| formula | symmetry | case | method | remark | result | experiment |
|---|---|---|---|---|---|---|
| Ti2Ta2C3 | C2/m | - | DFT-r2SCAN | - | average volume per atom 11.9 Å³ per atom | - |
| NaCl-type lanthanum nitride | - | (100)-oriented surface | DFT-r2SCAN | - | VBM depth below vacuum 2.97 eV | - |
| NiRh2InB | P4/mmm | - | DFT-r2SCAN | - | mass per unit volume 9.87 g/cm^3; E_hull (compound itself excluded from the hull) 5 meV/atom; energy of cohesion 5.23 eV atom⁻¹; DOS(E_F) 0.11 per eV per atom | - |
| SrPtTeO6 | P312 | - | DFT-r2SCAN | - | compression modulus 108 GPa | - |
| Mn2FeZnN | P4/mmm | (111)-oriented surface | DFT-r2SCAN | - | specific surface energy 1.78 J m-2 | - |
| Ca3MoO6 | R-3 | - | derived from HSE06, and from the study of doping limits (r²SCAN, against HSE06's band edges) | - | energy span from the hole-doping limit to the electron-doping limit 2.99 eV | - |
| BaSiO3 (barium metasilicate) | C2/c | - | r²SCAN, of the electrons alone, at long wavelengths | - | optical anisotropy Δn 0.033; index of refraction 1.642 | BaSiO3 (P212121): refractive index = 1.67 |
| Ti2V4O9 | P-3c1 | - | DFT-HSE06 | - | computed E_g^dir 1.49 eV | - |
| Sb2AsSe2 | C2/m | - | DFT-HSE06 | - | computed E_g^dir 0.56 eV | - |
| Nb3Si | I-4 | interstitial B | DFT-r2SCAN | - | binding energy of a single interstitial B atom 0.28 eV; relaxation volume Ω_rel of an interstitial boron atom 7.2 Å3; change in total magnetization of the cell upon insertion of one B atom 0.00 μB | - |
| CaCu2Al3 | P6/mmm | neutral Cu vacancy (VCu) | r²SCAN with the RPA's correction | - | RPA-corrected E_vac (most electronegative element) 0.75 eV | - |
| MgGa2SnN4 | Pmn21 | - | r²SCAN+rVV10 | no self-trapped carrier was found | stabilisation energy of the self-trapped hole relative to the delocalised hole 0.00 eV | - |
| Ti5Nb2Mo5 | C2/m | (101)-oriented surface | DFT-r2SCAN | - | vacuum work function 4.55 eV | - |
| Sc4As3Se | Cmmm | - | DFT-r2SCAN | - | heat of formation -1.70 eV atom⁻¹ | - |
| ZrTeSe | P3m1 | - | DFT-HSE06 | without spin-orbit coupling | computed E_g 0.28 eV | - |
| Y5Nb2O12 | C2/m | - | DFT-r2SCAN | - | compression modulus 161 GPa | - |
| ThCr2Si2-type LaNi2As2 | - | - | DFT-r2SCAN | - | mass per unit volume 7.79 g/cm^3; E_hull (compound itself excluded from the hull) 41 meV/atom; energy of cohesion 4.68 eV atom⁻¹; DOS(E_F) 0.49 per eV per atom | - |
| Li2OsO4 | P-1 | - | r²SCAN+rVV10 | - | mass per unit volume 6.18 g/cm^3; E_hull (compound itself excluded from the hull) 23 meV/atom; energy of cohesion 4.97 eV atom⁻¹ | - |
| MnNi3Ga | C2/m | - | DFT-r2SCAN | - | average volume per atom 11.6 Å³ per atom | - |
| TiW15Ru48 | Fmm2 | - | DFT-r2SCAN | - | heat of formation -0.06 eV atom⁻¹ | - |
| ThAl12 | I4/mmm | (110)-oriented surface | DFT-r2SCAN | - | specific surface energy 1.13 J m-2 | - |
| AgMnBr4 | P21/c | - | DFT-HSE06 | - | computed E_g^dir 0.77 eV | - |
| ordered Ge0.5Si0.5O2 | P3121 | - | DFT-r2SCAN | - | mass per unit volume 3.50 g/cm^3; E_hull (compound itself excluded from the hull) 49 meV/atom; energy of cohesion 5.66 eV atom⁻¹ | - |
| Ba2Ru7O18 | P-1 | N interstitial (N_i) | DFT-r2SCAN | - | relaxation volume Ω_rel of an interstitial nitrogen atom 10.4 Å3; change in total magnetization of the cell upon insertion of one N atom 1.11 μB | - |
| Nb4CoSi | P4/mcc | - | DFT-PBEsol | - | net spin moment 0.00 Bohr magnetons per atom | - |
| Gd(OH)2Cl | P21/m | - | DFT-HSE06 | - | computed E_g^dir 6.37 eV; computed E_g (with SOC) 6.22 eV | - |
| Ti4CN3 | Pm-3m | (100)-oriented surface | the study of adsorption in BEEF-vdW (on RPBE's structures) | - | BEEF-vdW ensemble uncertainty in the O adsorption energy 0.39 eV | - |
| YPdAu2 | Pmmn | - | DFT-r2SCAN | - | compression modulus 126 GPa | - |
| NbAuAl2 | P4/mmm | (111) surface | DFT-r2SCAN | - | E_ad of H using r²SCAN -0.663 eV | - |
| GaAl2N3 | Cmc21 | - | DFT-HSE06 | - | computed E_g 4.78 eV | GaAl2N3 (alloy, P63mc): band gap = 4.87 eV (film, optical transmittance and reflectance) |
| KCa2Si3O8(OH) | P-1 | - | DFT-r2SCAN | - | heat of formation -2.92 eV atom⁻¹ | - |
| SrAg2SnS4 | I222 | - | DFT-r2SCAN | - | shallow-acceptor binding energy (hydrogenic effective-mass model) 42.6 meV; hydrogenic acceptor radius 12.2 Å; E_b (hydrogenic donor) 26.6 meV; effective donor Bohr radius a_D 19.3 Å; total (electronic + ionic) dielectric constant ε_0 for screening of a point charge 14.1 | - |